DFT results

We ran DFT (PBEsol) on LuRu$_{2}$Si$_{2}$ (I4/mmm) (on the lattice of LaRu2Si2) and found that its mean nearest-neighbour (NN) spacing is 2.561 Å and its average Lu-site bond length (18 nearest neighbors) is 3.282 Å.

When Pr$_{3}$Ni$_{3}$Pb$_{4}$ (I$\bar{4}$3d) is calculated with DFT (PBE), the ΔE$_{f}$ is -0.36 eV/atom.

We ran DFT-LDA on W$_{3}$Sb$_{7}$ (Im$\bar{3}$m) and found that its mean atomic volume is 21.5 Å³/atom.

Experiment gives unstrained ZnS (8-layer polytype, P63mc) a volume of 19.71 Å³/atom (diffraction). We ran Stillinger-Weber (force field) on 8H-ZnS (-1% biaxial strain in the (10-10) plane) and found that its mean atomic volume is 19.6 Å³/atom.